| Formula | Symmetry | Theory | Enthalpy of formation [eV per atom] | experiment |
|---|---|---|---|---|
| monoclinic Mg2GeSiN4 | Pc, #7 | DFT-r2SCAN | -1.0 | - |
| trigonal hafnium mercury nitride Hf5Hg3N3 | P3m1, #156 | DFT-r2SCAN | -1.1 | - |
| orthorhombic NaAuIn3Sn intermetallic | Cmcm, #63 | DFT-r2SCAN | -0.2 | - |
| tetragonal calcium beryllium fluoride CaBeF4 | I4_1/amd, #141 | DFT-r2SCAN | -3.9 | - |
| tetragonal lanthanum ruthenium palladium germanide La2RuPdGe2 | P-4m2, #115 | DFT-r2SCAN | -0.8 | - |
| rhombohedral Ba3GeO | R-3, #148 | DFT-r2SCAN | -1.3 | - |
| Lu4Hf2C5 | P-3m1 | DFT-r2SCAN | -0.6 | - |
| orthorhombic zinc cobalt oxide Zn3CoO4 | Pmn2_1, #31 | r²SCAN+U | -1.6 | - |
| cubic cerium nitride Ce3N4 | I-43d, #220 | DFT-HSE06 | -1.2 | - |
| RaCO3 | Pmmn | r²SCAN+rVV10 | -2.4 | - |
| cubic Sc5Ti4Pt18 intermetallic | F-43m, #216 | DFT-r2SCAN | -1.0 | - |
| PbCu4Au3O12 | P2 | DFT-r2SCAN | -0.5 | - |
| trigonal cobalt platinum copper silicide Co18Pt6Cu3Si | P-3m1, #164 | DFT-r2SCAN | -0.1 | - |
| trigonal yttrium aluminum nitride Y8Al3N6 | P-3m1, #164 | DFT-r2SCAN | -1.5 | - |
| monoclinic potassium scandium indium selenide KSc3In2Se6 | C2/m, #12 | r²SCAN+rVV10 | -1.5 | - |
| trigonal Bi14SnTcAs8S12 | P3m1, #156 | r²SCAN+rVV10 | -0.2 | - |
| tetragonal Pt2SeS | P-4, #81 | DFT-HSE06 | -0.5 | - |
| trigonal sodium zirconium sulfide NaZr2S3 | P-3m1, #164 | DFT-r2SCAN | -1.8 | - |
| monoclinic Nd2NI3 | C2/m, #12 | vdW-DF-cx | -1.5 | - |
| orthorhombic Ba2B2O5 | Pbcn, #60 | DFT-r2SCAN | -3.0 | - |
| trigonal zirconium tantalum tin carbide ZrTa2SnC2 | P-3m1, #164 | DFT-r2SCAN | -0.6 | - |
| tetragonal Cr2GeO6 | P4_2/mnm, #136 | DFT-r2SCAN | -2.0 | - |
| rhombohedral aluminum ruthenium oxide Al3RuO6 | R3, #146 | DFT-r2SCAN | -2.6 | - |
| Ni4TiGeRe4Te2O28 | P312 | r²SCAN+U+rVV10 | -1.7 | - |
| NdTiSbO6 | P-1 | HSEsol | -2.7 | - |
| hexagonal GaO(OH) | P6_3mc, #186 | r²SCAN+rVV10 | -1.7 | GaO(OH) (Pnma): formation enthalpy = -705.1 kJ/mol (powder, from solubility measurements and heat-capacity entropy) |
| GaPaSe4 | C2/m | DFT-r2SCAN | -1.1 | - |
| rhombohedral cesium neodymium telluride CsNdTe2 | R-3m, #166 | DFT-HSE06 | -1.6 | - |
| tetragonal yttrium manganese silicide YMn2Si2 | I4/mmm, #139 | SCAN | -0.6 | - |
| ThSe2 | P-3m1 | r²SCAN+rVV10 | -1.9 | - |
| tetragonal platinum gallium antimonide Pt3GaSb | P4/nmm, #129 | DFT-r2SCAN | -0.4 | - |
| MnSiO3 clinopyroxene | - | r²SCAN+U | -2.7 | MnSiO3 (rhodonite, P-1): formation enthalpy = -1265 kJ/mol (298 K) |